First-principles data

trigonal HgS2Zn (P3m1), +2% (11-20) biaxial strain by DFT (PBE) => electron effective mass 0.07 m₀
chalcopyrite CdSnAs2 (I-42d) by SevenNet-l3i5+D3(BJ) (machine-learned potential) => volume 28.3 Å^3/atom
orthorhombic AsGa7P6 (Imm2), uniaxial [100] strain of +1% by DFT-LDA => theoretical direct band gap 1.235 eV
tetragonal perovskite O3RuSr (I4/mcm), +1.5% (110) biaxial strain by DFT (r2SCAN) => magnetic moment 0.41 μB/atom; vs experimental value: O3RuSr (Pnma): net moment = 0.324 μB/atom (roughly, extrapolated to 0 K, by SQUID magnetometry, on a single crystal)
orthorhombic AgAl4Co2Ni (Pmmm) by DFT (PBEsol) => lattice parameter along the a axis 2.877 Å, b lattice parameter 5.784 Å, unit cell dimension c 6.021 Å, D_calc 6.503 g/cm³, mean nearest-neighbour distance 2.479 Å, smallest first-neighbour distance of aluminum 2.420 Å
monoclinic AlN8ScY6 (P2/m), uniaxial [100] strain of +1% by PET-MAD-S 1.6 (machine-learned potential) => strain energy 0.929 meV/atom, σ (uniaxial, tension positive) 2.189 GPa
monoclinic HfO4Zr (P2_1/c), -1.5% (001) biaxial strain by DFT (PBEsol) => longest center-to-vertex distance in the Zr coordination polyhedron 2.099 Å, out-of-plane strain ε⊥ for the (001) orientation 1.249 %
Fe2Pt3Pd3 (P4mm) by EAM (force field) => C44 95.64 GPa, ν_VRH 0.361, speed of sound (longitudinal, polycrystalline) 4.621 km s⁻¹, transverse sound velocity vt of the polycrystalline aggregate 2.153 km s⁻¹, Debye characteristic temperature from elastic data 300.3 K
wurtzite BP, -1% (0001) biaxial strain by PET-OMat-S (machine-learned potential) => volume 11.6 Å^3/atom; vs experimental value: unstrained BP (F-43m): volume = 11.77 Å³/atom (diffraction)
orthorhombic AuPdSn8 (C222), -2% (001) biaxial strain by DFT (PBE) (remark: doubtful) => strain energy 7.367 meV/atom
tetragonal N8PbSi5 (I-4) by PBE+D3(BJ) (remark: doubtful: it includes the strain energy of another functional's geometry) => ΔHf -0.66 eV/atom
SSeW, free-standing 2D crystal, +2% uniaxial strain along the shortest lattice vector by DFT (PBEsol) => valence band maximum below the vacuum level 5.41 eV
tetragonal AsBiO4 (P-4m2) by PET-OMAD-S (machine-learned potential) => volume 12.5 Å^3/atom; vs experimental value: AsBiO4 (P21/c): volume = 13.35 Å³/atom (diffraction)
monoclinic Mg3Te8Zn5 (Pm) by DFT (PBE) => electron effective mass 0.12 m₀
rutile O2Ti by DFT (PBEsol) => D_calc 4.271 g/cm³, mean nearest-neighbour distance 1.944 Å, lattice parameter along the a axis 4.594 Å, unit cell dimension c 2.943 Å, average of the 6 shortest interatomic distances from the Ti site 1.955 Å; vs experimental value: density = 4260 kg/m³ (rutile, 298 K), a = 4.58, c = 2.95 Å (rutile)
trigonal B2FNiO4 (P3_2) by PBE+U => maximum local spin moment 1.730 μ_B
trigonal Al2C3N3Nb8 (P-3m1) by DFT (PBEsol) => volume 12.6 Å^3/atom
orthorhombic GePd2Si (Pmn2_1) by DFT (r2SCAN) (remark: doubtful: it includes the strain energy of another functional's geometry) => ΔHf -0.46 eV/atom
CsAgMgSe2 (P-4m2) by DFT (PBEsol) => volume 30.3 Å^3/atom
CdZn2SeTe2 (Cm), -2.4% biaxial strain in the (010) plane by DFT (r2SCAN) => volume 27.7 Å^3/atom
pyrite CoS2, NSP calculation by DFT (PBEsol) => theoretical band-gap energy 0.00 eV; vs experimental value: CoS2 (Pa-3): band gap = 0 eV (a metal, no gap)
hexagonal RuS2 (P6_3/mmc) by DFT (PBE) (remark: doubtful: it includes the strain energy of another functional's geometry) => total energy with respect to the pyrite-type structure 442.8 meV/atom
Sn (Pm-3m) by PET-OMat-S (machine-learned potential) => volume 29.4 Å^3/atom; vs experimental value: Sn (I41/amd): volume = 27.05 Å³/atom (diffraction)
tetragonal BeGeP2 (I-42d), uniaxial [001] strain of +3% by DFT (PBEsol) => theoretical band-gap energy 0.70 eV